Simulation summary

Crystal & Space group & System & Theory & Calculated E_g [eV] & measured \\
\hline
trigonal PtSrTeO6 & P312 & (0001) plane strained biaxially by -4.5%, remaining dimensions unchanged & hybrid DFT (HSE06) & 4.61 & - \\
BaCu2 & P6/mmm & on the lattice of BaAu2 & DFT (LDA) & 0.00 & - \\
Mg3BN3 & P63/mmc & - & TASK & 2.97 & - \\
rhombohedral RbGdS2 & R-3m & - & B1WC & 2.92 & RbGdS2 (R-3m): optical gap 3.86 eV (at room temperature, from photoluminescence excitation spectra, on an Eu-doped single crystal) \\